Calculated properties

Formula	Symmetry	System	Functional	Remark	Result	measured
tetragonal Sc5Au4In(101) surface	#123	13.2 Å thick film	rMS-RPBEl	-	vacuum work function 3.51 eV	-
Ni2P2O7	C2/m	(110) surface, 14.9 Å film	vdW-DF-cx	not the ground state	EA 5.87 eV	-
cubic TiRuRhAl(110) surface	#216	4.3 Å thick film	optB88-vdW	-	density of states within about 0.2 eV of the Fermi energy 0.716 states/eV per atom	-
tetragonal PtNiCu2	#139	neutral nickel-on-copper antisite defect, calculated in a cell of 32 atoms	r2SCAN	doubtful	total magnetization of the cell 2.108 μB	-
tetragonal MgZrN2(101) surface	#141	12.0 Å thick film	HSE06	-	calculated minimum direct band gap 2.250 eV	-
Ag2SnS2Te	Cmc21	(100) surface, 18.4 Å film	HSE06	-	mean nearest-neighbour distance 2.486 Å; height difference between the highest and lowest nuclei in the film 16.66 Å; smallest interatomic separation 2.373 Å	-
alpha-cristobalite germanium(IV) oxide	#92	substitutional silver on the germanium site, 1 of 8 replaced	HSE06	-	calculated max. energy gap near E_F 2.142 eV; calculated E_gap (HOMO-LUMO) 0.623 eV; total magnetization of the cell 1 μB; maximum spin magnetic moment on a single atom 0.301 μB	undoped GeO2 (rutile, P42/mnm): band gap = 4.68 eV (10 K, optical absorption)
rhombohedral PtPd2Ni4	#160	substitutional copper on the nickel site (next to 6 Ni, 3 Pd and 3 Pt), doped with 25% copper	TM	-	density of states within about 0.4 eV of the Fermi energy 1.083 states/eV per atom; spin polarization near the Fermi level -58.55 %; total magnetization of the cell 2.897 μB; maximum spin magnetic moment on a single atom 0.858 μB	-